Q: What does r²SCAN give for PuNi2Ge2 (space group I4/mmm)?
A: The largest atomic moment is 4.94 μB, the magnetisation is 0.00 T, the size of the spin polarisation at Fermi level is 0.00 % and the lead of parallel spins over the best other order is -13 meV per magnetic atom.

Q: What does r²SCAN+rVV10 give for Sc5Ge2Te2 (space group Cmce) (remark: the magnetic order is undecided)?
A: The largest atomic moment is 0.37 μB, the magnetisation is 0.12 T, the size of the spin polarisation at Fermi level is 15 % and the lead of parallel spins over the best other order is 2 meV per magnetic atom.

Q: What does r²SCAN give for strontium selenate (space group I4_1/a)?
A: The shear modulus is 35 GPa and the Young's modulus is 92 GPa.

Q: What does r²SCAN give for the (210) surface of PrFe4B4 (space group P42/n)?
A: The surface energy is 2.1 J/m².

Task: estimate the r²SCAN+U result for Fe1 Mg1 O12 P3 Ti1 (space group R3c).
Answer: free path beyond which half of the heat is carried at 300 K by the Boltzmann equation in r2SCAN+U 35.2 nm and share of the heat-carrying phonons' scattering that is by four-phonon collisions at 300 K by the Boltzmann equation in r2SCAN+U 15.5 %

Task: estimate the r²SCAN result for Ge1 Si2 Ti5 (space group I4/mcm).
Answer: volume 16 Å³ per atom

Task: estimate the HSE06 result for Ge1 O4 Sn1 (space group I-4).
Answer: calculated least direct gap 4.76 eV

Task: estimate the r²SCAN+rVV10 result for the (10-10) surface of Mg1 O8 Zn7 (space group P3m1).
Answer: surface energy 1.3 J/m²

Task: estimate the r²SCAN+D4 result for Y2GeI2 (space group R-3m).
Answer: bulk modulus 24 GPa

Task: estimate the HSE06 result for S1 Se2 Te1 Zn4 (space group I-42m).
Answer: formation energy -0.8 eV per atom

Task: estimate the r²SCAN result for Hf5Te4 (space group I4/m).
Answer: bulk modulus 83 GPa

Task: estimate the r²SCAN result for As1 O3 Sc1 (space group Pnma).
Answer: volume 12 Å³ per atom

Task: estimate the r²SCAN+U result for MgV13O18 (space group P1).
Answer: density 4.69 g/cm³ and energy above competing phases 77 meV/atom

Task: estimate the r²SCAN+rVV10 result for Lu2 Ni1 Sn2 (space group C2/m).
Answer: spin polarisation of the current, negative for the minority spin 0.00 %, root-mean-square Fermi velocity 3.36 10⁵ m/s, lowest plasma frequency of any direction 2.54 eV, resistivity times mean free path 21.9 10⁻¹⁶ Ω m², resistivity times mean free path, along the best axis 19.2 10⁻¹⁶ Ω m² and resistivity times mean free path, along the worst axis 26.2 10⁻¹⁶ Ω m²

Task: estimate the HSEsol result for In1 Sb1 Te3 (space group R3m).
Answer: volume 31 Å³ per atom

Task: estimate the r²SCANh result for calciotantite (CaTa4O11).
Answer: calculated band gap 5.0 eV
Experimentally, it has a band gap of 4.4 eV (powder).

Task: estimate the r²SCAN result for brownmillerite Sr2MnGaO5.
Answer: density 5.27 g/cm³, energy above competing phases 1 meV/atom and cohesive energy 5.27 eV/atom

Task: estimate the r²SCAN result for the (0001) surface of Y2Co17 (space group R-3m).
Answer: surface energy 2.2 J/m²

Q: What does r²SCAN give for AuCu3-type PuAl3?
A: The volume is 19 Å³ per atom.

Task: estimate the MPB, on r²SCAN with the gap of HSE06 result for InAsSe3 (space group Cmc21) (remark: the shortest wavelength that was tried).
Answer: shortest wavelength at which a waveguide's dispersion is anomalous 1200 nm

Task: estimate the r²SCAN+rVV10 result for Pb3TiO5 (space group P21).
Answer: magnetic moment 0.0 μB per atom

Task: estimate the r²SCAN result for the (010) surface of Hg2WO4 (space group C2/c).
Answer: ionization energy 7.1 eV

Task: estimate the r²SCAN result for Pd2 Pt3 Sm1 (space group P6/mmm) (remark: 4f moments left out).
Answer: magnetic moment 0.0 μB per atom

Task: estimate the r²SCAN result for NaInGeSe4 (space group I-4).
Answer: bulk modulus 20 GPa